Calculated properties

HSE06 run on tetragonal CuNaO in I4/mmm, No. 139, temperature: 300 finished: phonon thermal conductivity in the direction of highest conductivity at 300 K from HSE06 Boltzmann transport calculations = 4.58 W/mK, mean lattice contribution to the thermal conductivity at 300 K with all elements monoisotopic (Boltzmann equation, HSE06) = 4.57 W/mK, four-phonon scattering fraction for heat-carrying phonons at 300 K (BTE, HSE06) = 10.0 %, Λ at κ_cum/κL = 0.5 (HSE06 phonon BTE, 300 K) = 27.9 nm, lattice thermal conductivity along the a axis at 300 K from the Boltzmann transport equation with HSE06 = 4.58 W/mK, κL along b at 300 K (BTE, HSE06) = 4.58 W/mK
HSE06 run on tetragonal PtMgTeO₆ in P4₂nm, No. 102, temperature: 300 finished: phonon thermal conductivity in the direction of highest conductivity at 300 K from HSE06 Boltzmann transport calculations = 42.32 W/mK, mean lattice contribution to the thermal conductivity at 300 K with all elements monoisotopic (Boltzmann equation, HSE06) = 35.52 W/mK, four-phonon scattering fraction for heat-carrying phonons at 300 K (BTE, HSE06) = 3.3 %, Λ at κ_cum/κL = 0.5 (HSE06 phonon BTE, 300 K) = 144.6 nm, lattice thermal conductivity along the a axis at 300 K from the Boltzmann transport equation with HSE06 = 30.94 W/mK, κL along b at 300 K (BTE, HSE06) = 30.94 W/mK
HSE06 run on cristobalite-type BAsO₄ in I4̄, No. 82, temperature: 300 finished: phonon thermal conductivity in the direction of highest conductivity at 300 K from HSE06 Boltzmann transport calculations = 45.87 W/mK, mean lattice contribution to the thermal conductivity at 300 K with all elements monoisotopic (Boltzmann equation, HSE06) = 42.58 W/mK, four-phonon scattering fraction for heat-carrying phonons at 300 K (BTE, HSE06) = 12.8 %, Λ at κ_cum/κL = 0.5 (HSE06 phonon BTE, 300 K) = 81.1 nm, lattice thermal conductivity along the a axis at 300 K from the Boltzmann transport equation with HSE06 = 45.87 W/mK, κL along b at 300 K (BTE, HSE06) = 45.87 W/mK
HSE06 run on beta-cristobalite-type GeO₂ in I4̄2d, No. 122, temperature: 300 finished: phonon thermal conductivity in the direction of highest conductivity at 300 K from HSE06 Boltzmann transport calculations = 11.30 W/mK, mean lattice contribution to the thermal conductivity at 300 K with all elements monoisotopic (Boltzmann equation, HSE06) = 10.32 W/mK, four-phonon scattering fraction for heat-carrying phonons at 300 K (BTE, HSE06) = 42.9 %, Λ at κ_cum/κL = 0.5 (HSE06 phonon BTE, 300 K) = 21.8 nm, lattice thermal conductivity along the a axis at 300 K from the Boltzmann transport equation with HSE06 = 11.30 W/mK, κL along b at 300 K (BTE, HSE06) = 11.30 W/mK; vs experimental value: GeO2 (P42/mnm): thermal conductivity 52.9 W/(m K) (film, 1100 nm, along c, 300 K, time-domain thermoreflectance)